First-principles data

We ran SevenNet-0 (machine-learned potential) on Fe2Co3Ni3 [Pmmm] (+4.5% biaxial strain in the (001) plane) and found that its energy relative to the unstrained cell is 17.80 meV/atom and its mean in-plane stress, positive in tension is 5.169 GPa.
When La4AgNiO8 [Cmmm] is calculated with PBE+U, the formation energy is -2.84 eV/atom.
We ran PBE on B2 RbI and found that its mean electronic relative permittivity is 3.142. Experiment gives RbI (NaCl type, Fm-3m) an electronic permittivity of 2.63.
When a sheet of GeSe (+4.8% uniaxial strain along a shortest lattice vector) is calculated with LDA (remark: without LO-TO splitting), the highest zone-center phonon frequency is 241 cm-1.
We ran HSE06@PBE on SiO2 [Pna21] (-3% biaxial strain in the (001) plane) and found that its theoretical smallest direct gap is 7.538 eV. Experimentally, unstrained SiO2 (P42/mnm) has an optical gap of 8.75 eV (single crystal, 290 K, optical absorption threshold).
We ran GW (G0W0@PBEsol) on MgO [Fm-3m] and found that its theoretical smallest direct gap is 7.235 eV. Experimentally, it has a band gap of 8.0 eV (probably optical gap).
When CaVO3 [Pm-3m] (on the lattice of CaSnO3) is calculated with revPBE, the density of states within about 0.2 eV of the Fermi level is 0.394 states/eV per atom, the spin polarisation near the Fermi level is 91.53 % and the largest spin moment on one atom is 0.916 μB.
We ran PBE on SnWO5 [Pm] (at 10 GPa) and found that its lattice constant a is 3.711 Å, its lattice constant b is 3.727 Å, its lattice constant c is 6.446 Å, its density is 7.137 g/cm³, its mean distance to the nearest neighbour is 1.889 Å and its longest distance from O to its first shell of neighbours is 2.150 Å.
We ran SevenNet-0 (machine-learned potential) on Si6C5Ge [P3m1] and found that its volume is 11.8 Å³/atom.
When Cd4HgSe5 [I-4m2] (+2% biaxial strain in the (100) plane) is calculated with Stillinger-Weber (force field), the volume is 28.5 Å³/atom.
We ran PBE on TiHfO4 [Cmmm] (on the lattice of GeHfO4) and found that its mean distance to the nearest neighbour is 1.972 Å and its mean distance from the Ti site to its 6 nearest neighbours is 1.972 Å.
We ran PBE on ZrCo3B2 [P6/mmm] and found that its volume is 10.4 Å³/atom. In experiments on ZrCo3B2 (P6/mmm), the volume is 10.39 Å³/atom (diffraction).